Calculations on a (0001) film of Rh2Pd3 (about 11 Å thick ({111} on the underlying cubic axes), with Cu for the outermost Rh) with PBEsol+SOC yield a calculated band gap of 0.00 eV.
Calculations on the (001) surface plane of W6V5Ti in Immm (19.5 Å film) with rMS-RPBEl yield a density of states within about 0.2 eV of the Fermi level of 0.984 states/eV per atom.
With DFT-r2SCAN, we obtain for RbCdInI5Br in P1 a bulk modulus of 12 GPa.
With DFT-r2SCAN, we obtain for Se_{P} in Pd5CrP in P4/mmm (1 in 4) a density of states within about 0.4 eV of the Fermi level of 0.659 states/eV per atom, a spin polarisation near the Fermi level of 64.01 %, a net spin moment of the cell of 14.89 μB and a largest spin moment on one atom of 3.639 μB.
With DFT-HSE06, we obtain for the (100) surface plane of AlAg2BaSe4 in I222 (10.4 Å film) a calculated band gap of 0.00 eV.
Calculations on the (001) surface of NiGe in P4/nmm (19.2 Å film) with DFT-r2SCAN yield a work function of 4.77 eV.
With PET-MAD-S 1.6 (machine-learned potential), we obtain for Sn_{Al} (next to 2 Ag and 10 Al) in Al7Ag in Fm-3m (1 in 28) a substitution energy of 0.81 eV.
With DFT-r2SCAN, we obtain for the (0001) surface of TaCo3 in P63/mmc (6.2 Å film) a surface energy of 2.49 J/m2.
Calculations on a neutral Al vacancy in BaZn2Al in R-3m (32-atom cell, from the pure elements) with DFT-HSE06 (remark: doubtful: it includes the strain energy of another functional's geometry) yield a defect formation energy of 0.96 eV.
Calculations on V_{C}^{0} (next to 6 Zr) in Zr3Hf3C2N4 in P3m1 (36-atom cell, from the pure elements) with r2SCAN+SOC (remark: doubtful: it includes the strain energy of another functional's geometry) yield a defect formation energy of 1.96 eV.
Calculations on a neutral Hf vacancy in HfZrAg in P4/nmm (24-atom cell, from the pure elements) with DFT-PBEsol yield a defect formation energy of 2.70 eV.
With DFT-PBEsol, we obtain for the (001) surface plane of AlIn2 in C2/c (6.7 Å film) a surface energy of 0.60 J/m2.
With PBEsol+DMFT, we obtain for Hg_{Ga} in L12 GaFe3 (25% Hg) a largest lasting moment of a d shell in the paramagnet of 1.895 μB and a largest instantaneous moment of a d shell of 2.386 μB.
With MACE-MPA-0 (machine-learned potential), we obtain for Sc_{i}^{0} in BiSc2SbTe6 in Cm (30-atom cell, from the pure elements) (remark: doubtful: it includes the strain energy of another functional's geometry) a defect formation energy of -2.46 eV.
Calculations on iron(II,III) oxide in Amm2 with DFT-PBEsol (remark: doubtful: it relaxed to a cell whose proportions differ from the given one's by over 8%) yield a density of states within about 0.4 eV of the Fermi level of 0.544 states/eV per atom and a largest spin moment on one atom of 3.472 μB. Experiment gives Fe3O4 (Fd-3m) an ordered moment of 3.7 μB (powder, for Fe, 298 K, B (octahedral) site, room temperature uncertain).
With PET-OMat-S (machine-learned potential), we obtain for Co4Ni2Al9 in R3 a volume of 13.7 Å³/atom.
Calculations on the (10-10) surface plane of SnInPd4Ca2 in P-3m1 (7.9 Å film) with DFT-HSE06 (remark: doubtful: it includes the strain energy of another functional's geometry) yield a surface energy of 1.10 J/m2.
Calculations on ZnCa2SrO4 in Cmcm with DFT-PBEsol yield a shear modulus (Hill average) of 57.27 GPa, a Young's modulus (Hill average) of 145.5 GPa and a Poisson's ratio (Hill average) of 0.270.
With DFT-HSE06, we obtain for Ge_{P} (next to 4 N) in P4N6O in Pnnm (1 in 16) a calculated widest gap near the Fermi level of 5.061 eV, a calculated gap between filled and empty levels of 0.753 eV, a net spin moment of the cell of 1 μB and a largest spin moment on one atom of 0.215 μB.
Calculations on Be2ZnCd2SSe4 in Cm with DFT-HSE06 yield an energy of mixing from Be2Cd3SSe4 and Be2Zn3SSe4 in the Imm2 structure of 6.065 meV/atom.
With DFT-r2SCAN, we obtain for the (001) surface of IrGaGe2 in Cmcm (11.7 Å film) a surface energy of 0.80 J/m2.
With HSE12s, we obtain for the (001) surface plane of AlCoTi in Cmcm (4.0 Å film) a calculated band gap of 0.00 eV.
Calculations on WBa2O5 in Pnma with DFT-HSE06 yield a calculated widest gap near the Fermi level of 4.354 eV and a calculated gap between filled and empty levels of 4.354 eV. When WBa2O5 (Pnma) is measured, the band gap is 3.9 eV (powder, UV-vis diffuse reflectance).
With DFT-HSE06, we obtain for the (11-20) surface plane of ThBaSb2 in R-3m (11.5 Å film) an ionization energy of 3.64 eV.
Calculations on a neutral O vacancy (next to 2 Ta) in Ba2ScTaO6 in P4/mmm (40-atom cell, from the pure elements) with DFT-PBEsol yield a defect formation energy of 6.49 eV.
With DFT (LDA), we obtain for Sn2ZrF8 in C2/m a hole mass (harmonic mean over directions) of 1.006 m_e.
With DFT-PBEsol, we obtain for Na substituting for Ca in CaSnO3 in Pnma (1 in 8) a net spin moment of the cell of 0.965 μB and a largest spin moment on one atom of 0.120 μB.
With DFT-PBEsol, we obtain for ordered In0.5Al0.5Sb in Cm a density of states within about 0.4 eV of the Fermi level of 0.405 states/eV per atom.
With HSE06+D3(BJ), we obtain for P substituting for Te (site 4 of 4) in Hf4PtSe6Te4 in P3m1 (25% P) a density of states within about 0.4 eV of the Fermi level of 0.193 states/eV per atom.
Calculations on a neutral Zn vacancy (site 3 of 3) in Mg2HgZn3S6 in Cm (36-atom cell) with r2SCAN+SOC yield a calculated widest gap near the Fermi level of 1.557 eV and a calculated gap between filled and empty levels of 1.557 eV.
Calculations on a (101) film of Ca5Ag4Zn (about 7 Å thick ({510} on the underlying cubic axes)) with rev-vdW-DF2 yield a work function of 3.35 eV.
With DFT-HSE06, we obtain for the (11-20) surface plane of CuBaSi in P-6m2 (10.3 Å film) a calculated band gap of 0.00 eV.